compound	space group	method	volume [Å³ per atom]	experiment
ZrTiSi2	Pmn21	PET-MAD-S 1.6 (machine-learned potential)	16.3	-
LaOs$_{2}$Si$_{2}$	I4/mmm	PBEsol	17.5	-
orthorhombic ruthenium diboride	-	PBEsol	8.8	volume 8.97 Å³/atom (diffraction)
AgCdSb	F-43m	MACE-MPA-0 (machine-learned potential)	24.8	-